Computed values

r²SCAN gives Mn2NBr in I-42d, #122 a largest atom-resolved magnetic moment of 3.64 Bohr magnetons, a Js of 0.00 T and an energy by which FM order is favored over the best competing order of -307 meV per magnetic atom.
r2SCAN+rVV10 gives paraelectric hexagonal LuFeO3 a largest atom-resolved magnetic moment of 3.72 Bohr magnetons, a Js of 0.00 T and an energy by which FM order is favored over the best competing order of -253.5 meV per magnetic atom. Experimentally, LuFeO3 (P63cm) has an ordered moment of 2.84 μB (for Fe, 6 K, neutron diffraction). Experimentally, LuFeO3 (Pnma) has a saturation magnetisation of 0.01189 T (weak ferromagnetism of canted antiferromagnet).
r2SCAN+rVV10 predicts that TlReOCl4 in C2/m, #12 has a largest atom-resolved magnetic moment of 0.69 Bohr magnetons, a Js of 0.00 T and an energy by which FM order is favored over the best competing order of -29 meV per magnetic atom.
r²SCAN gives Mn5(SO4)6 in P-1, #2 a largest atom-resolved magnetic moment of 4.27 Bohr magnetons, a Js of 0.00 T and an energy by which FM order is favored over the best competing order of -6 meV per magnetic atom.
GGA-PBE gives Zr2CH in P3m1, #156 a largest atom-resolved magnetic moment of 0.07 Bohr magnetons, a Js of 0.10 T, a magnitude of the spin polarisation P at the Fermi energy of 46 % and an energy by which FM order is favored over the best competing order of 7 meV per magnetic atom.
r2SCAN+U gives CsTlV2F6 in P-6m2, #187 a largest atom-resolved magnetic moment of 2.21 Bohr magnetons, a Js of 0.00 T and an energy by which FM order is favored over the best competing order of -116 meV per magnetic atom.
r2SCAN+rVV10 gives EuCl2 in P-62m, #189 a largest atom-resolved magnetic moment of 6.88 Bohr magnetons, a Js of 1.12 T and an energy by which FM order is favored over the best competing order of 2 meV per magnetic atom.
r2SCAN+rVV10 predicts that CaNi3 in R-3m has a largest atom-resolved magnetic moment of 0.50 Bohr magnetons, a Js of 0.21 T and a magnitude of the spin polarisation P at the Fermi energy of 52 %.